DFT results

Calculations on Ba2OsBiO6 [R-3] with HSE12s yield a net spin moment of 0.3 μ_B/atom. Calculations on Co$_{5}$Pd$_{4}$Ni [P3m1] with MS-B86bl yield a net spin moment of 1.1 μ_B/atom. With DFT-r2SCAN, we obtain for CrNbF$_{6}$ [P4/mmm] (ferromagnetically ordered) a net spin moment of 0.2 μ_B/atom. Calculations on FeCoPd$_{6}$ [P4/mmm] with rVV10 yield a net spin moment of 0.9 μ_B/atom. In the lab, Fe3Ge (Fm-3m) shows a saturation moment per atom of 1.323 μB (saturation magnetisation). Calculations on Fe3Ge [Fm-3m] with MS2 yield a net spin moment of 1.5 μ_B/atom. With WC, we obtain for ZrTaCrC [P$\bar{6}$m2] a net spin moment of 0.2 μ_B/atom. With DFT-PBEsol, we obtain for half-Heusler DyNiSb a net spin moment of 1.6 μ_B/atom. Calculations on Sc$_{2}$CoGa [P4/mmm] with WC yield a net spin moment of 0.1 μ_B/atom. Calculations on C14H24N2NiO15P4 [C2/c] (+1% biaxial strain in the (001) plane) with DFT-HSE06 yield a net spin moment of 0.0 μ_B/atom. Calculations on MnTaSe$_{3}$ [P2$_{1}$/m] (under an applied pressure of 2 GPa) with DFT-HSE06 yield a net spin moment of 0.0 μ_B/atom. With DFT-r2SCAN, we obtain for Co$_{6}$Fe$_{3}$Al$_{2}$In [Immm] (-0.75% strain applied along the [100] axis) a net spin moment of 1.3 μ_B/atom. With DFT-r2SCAN, we obtain for Ca2Cu2CoO2S2 [I4/mmm] (on the lattice of Sr2Cu2CoO2S2) a net spin moment of 0.2 μ_B/atom. With DFT-HSE06, we obtain for Sr2NiO2Cl2 [I4/mmm] (spins alternating (001) planes) (remark: doubtful: the run may have ended in a false, metastable or unconverged electronic or spin state) a net spin moment of 0.0 μ_B/atom. With PBEsol+D4, we obtain for CeAs$_{5}$ [P2$_{1}$/m] a net spin moment of 0.1 μ_B/atom. Calculations on FePdMn$_{2}$N [P4/mmm] with DFT (LDA) yield a net spin moment of 1.4 μ_B/atom. With DFT-r2SCAN, we obtain for Ba$_{4}$NiAgO$_{8}$ [Cmmm] a net spin moment of 0.0 μ_B/atom. With DFT-PBEsol, we obtain for Tl$_{2}$MnF$_{5}$ [P4/mmm] a net spin moment of 0.5 μ_B/atom. With TPSS, we obtain for FeRhPd$_{2}$ [P4/mmm] a net spin moment of 1.1 μ_B/atom. Calculations on Cr$_{3}$Pd$_{7}$ [C2/m] (ferromagnetically ordered) with DFT (LDA) yield a net spin moment of 1.0 μ_B/atom. When Ca2CrSbO6 (P21/c) is measured, the saturation moment per atom is 0.235 μB (polycrystal, 2 K, magnetization). With DFT-PBEsol, we obtain for Ca$_{2}$CrSbO$_{6}$ [C2/m] (UUD spin structure) a net spin moment of 0.1 μ_B/atom. Calculations on Co$_{4}$FePtNi$_{12}$ [P$\bar{1}$] (-2% strain applied along the [100] axis) with DFT-PBEsol yield a net spin moment of 1.0 μ_B/atom. With DFT-r2SCAN, we obtain for CoPt2Pd [P4/mmm] (spins up-down-up-down) a net spin moment of 0.0 μ_B/atom. With DFT (LDA), we obtain for Co$_{3}$Ni$_{7}$ [Amm2] (+2% strain applied along the [100] axis) a net spin moment of 0.9 μ_B/atom. With DFT-HSE06, we obtain for MnCo$_{3}$Pt$_{2}$Ni$_{2}$ [P$\bar{4}$m2] (under an applied pressure of 8 GPa) a net spin moment of 1.5 μ_B/atom.